Computed values

When Y₂LuAlS₆ [R3] is calculated with HSE, the volume is 22.6 Å³/atom.
When CsRb₂MgCl₅ [Immm] is calculated with r²SCAN, the volume is 31.8 Å³/atom.
We ran HSE on In4GeS3 [I4/mmm] (+2% uniaxial strain along [100]) and found that its volume is 22.3 Å³/atom.
When LiScAuAl [F-43m] is calculated with GGA-PBEsol, the volume is 16.1 Å³/atom.
We ran HSEsol on PtAg₅ [Cmmm] and found that its volume is 16.4 Å³/atom.
When GeSi₂ [I-4m2] is calculated with Tersoff (force field), the volume is 20.8 Å³/atom.
Experiment gives SrO (Fm-3m) at ambient pressure a volume of 17.19 Å³/atom (298 K, diffraction). When rock-salt strontium monoxide (at 12 gigapascals) is calculated with PET-OMat-S (machine-learned potential), the volume is 15.8 Å³/atom.
We ran r²SCAN on CN [Pnnm] and found that its volume is 6.2 Å³/atom.